{"formula": "TaSrF7(010) surface", "sg": "P21/m", "case": "3.6-Å-thick slab", "xc": "HSE12s", "theoretical smallest direct gap [eV]": 8.714}
{"formula": "CaAgF4", "sg": "I41/a", "case": "(110) surface, 8.1 Å film", "xc": "HSE", "remark": "doubtful: the cells may differ in a second way, such as a distortion that only some of them made, so their differences needn't come from the stated change", "theoretical smallest direct gap [eV]": 0.858}
{"formula": "Al2GaBP4(11-20) surface", "sg": "P3m1", "case": "7.4-Å-thick slab", "xc": "HSE03", "theoretical smallest direct gap [eV]": 1.989}
{"formula": "Mo2S2SeTe", "sg": "Cm", "xc": "HSEsol", "theoretical smallest direct gap [eV]": 1.720}
{"formula": "magnesium germanium nitride(110) surface", "sg": "I-42d", "case": "6.6-Å-thick slab", "xc": "DFT-LDA", "theoretical smallest direct gap [eV]": 1.952, "observed": "MgGeN2 (Pna21): band gap = 4.28 eV (film, optical transmittance)"}
{"formula": "Tl2NaKO2(010) surface", "sg": "Cm", "case": "3.5-Å-thick slab", "xc": "WC", "theoretical smallest direct gap [eV]": 2.192}
{"formula": "Tl3Na2Br5", "sg": "C2/m", "xc": "HSE", "theoretical smallest direct gap [eV]": 3.696}
{"formula": "Al4GaP2As3(100) surface", "sg": "Imm2", "case": "5.9-Å-thick slab", "xc": "HSE", "theoretical smallest direct gap [eV]": 1.153}
{"formula": "silver tetraiodomercurate", "sg": "I-42m", "xc": "GGA-PBEsol", "theoretical smallest direct gap [eV]": 1.053, "observed": "Ag2HgI4 (I-4): band gap = 2.45 eV (nanostructure, diffuse reflectance)"}
{"formula": "HgCd3Se4(110) surface", "sg": "Pmc21", "case": "11.3-Å-thick slab", "xc": "HSE", "theoretical smallest direct gap [eV]": 1.891}
{"formula": "BiInS3", "sg": "Pnma", "case": "(001) surface, 19.5 Å film", "xc": "HISS", "theoretical smallest direct gap [eV]": 2.903, "observed": "BiInS3 (Pnma): band gap = 1.3 eV (film, 500 nm, optical absorption)"}
{"formula": "PbCa3H2(110) surface", "sg": "Cmcm", "case": "13.9-Å-thick slab", "xc": "BEEF-vdW", "remark": "doubtful: the gap is so narrow that the bands may be crossed or inverted", "theoretical smallest direct gap [eV]": 0.064}
{"formula": "KScSe2", "sg": "R3m", "case": "(11-20) surface, 9.8 Å film", "xc": "optB88-vdW", "theoretical smallest direct gap [eV]": 1.394}
{"formula": "In3P2As(100) surface", "sg": "C2", "case": "12.6-Å-thick slab", "xc": "GGA-PBEsol", "theoretical smallest direct gap [eV]": 0.897}
{"formula": "CuGeAsS", "sg": "R3m", "xc": "HSE", "remark": "doubtful", "theoretical smallest direct gap [eV]": 0.381}
{"formula": "Ag2CaS2(11-20) surface", "sg": "P-3m1", "case": "10.3-Å-thick slab", "xc": "N12-SX", "theoretical smallest direct gap [eV]": 1.934}
{"formula": "W2S3Te", "sg": "P2/m", "case": "two-dimensional structure, number of layers: 2", "xc": "HISS", "theoretical smallest direct gap [eV]": 2.019, "hole mass (harmonic mean over directions) [m_e]": 1.817}
{"formula": "LuTeH", "sg": "P-6m2", "case": "(11-20) surface, 7.7 Å film", "xc": "r²SCAN+D3(BJ)-ATM+SOC", "theoretical smallest direct gap [eV]": 1.726}
{"formula": "wurtz-stannite ZnAg2SiS4(110) surface", "case": "10.0-Å-thick slab", "xc": "HSE", "theoretical smallest direct gap [eV]": 3.092, "observed": "bulk ZnAg2SiS4 (Pc): optical gap = 3.28 eV"}
{"formula": "MgHgI2", "sg": "R-3m", "case": "(11-20) surface, 10.2 Å film", "xc": "HSE", "theoretical smallest direct gap [eV]": 3.376}
{"formula": "lead sesquioxide", "case": "(001) surface slab, ~9 Å thick, outermost Pb replaced by Ge", "xc": "HSE", "theoretical smallest direct gap [eV]": 0.655}
{"formula": "MoYN3(010) surface", "sg": "Ama2", "case": "14.4-Å-thick slab", "xc": "r²SCAN", "theoretical smallest direct gap [eV]": 1.732}
{"formula": "AlInPAs(010) surface", "sg": "Cm", "case": "10.2-Å-thick slab", "xc": "HSE", "theoretical smallest direct gap [eV]": 1.961}
{"formula": "AuPS2", "sg": "Pm", "case": "sheet, 1 layer", "xc": "HSE06+D3", "theoretical smallest direct gap [eV]": 1.832}
{"formula": "MgCd3STe3", "sg": "R3m", "case": "(11-20) surface, 6.7 Å film", "xc": "DFT-LDA", "theoretical smallest direct gap [eV]": 1.753}
{"formula": "SnPb3SSe3(010) surface", "sg": "Cm", "case": "10.6-Å-thick slab", "xc": "r²SCAN", "theoretical smallest direct gap [eV]": 0.942}
{"formula": "CuLi5O4(100) surface", "sg": "P-1", "case": "9.9-Å-thick slab", "xc": "HISS", "theoretical smallest direct gap [eV]": 3.545}
{"formula": "Ba4AsBr5", "sg": "Immm", "xc": "HSE", "theoretical smallest direct gap [eV]": 2.300}
{"formula": "CrCu2Se4", "sg": "I-42m", "case": "two-dimensional structure, layer count 1", "xc": "HISS", "theoretical smallest direct gap [eV]": 1.532}
{"formula": "SiTe", "sg": "P-3m1", "case": "sheet, 1 layer", "xc": "rVV10", "theoretical smallest direct gap [eV]": 0.279}
{"formula": "CoLiRb2Cl6", "sg": "P-3m1", "xc": "HSE", "theoretical smallest direct gap [eV]": 3.708}
{"formula": "HBiSe2O6", "sg": "Cc", "case": "two-dimensional structure, layer count 1", "xc": "HSEsol+SOC", "theoretical smallest direct gap [eV]": 4.397, "hole mass (harmonic mean over directions) [m_e]": 2.014}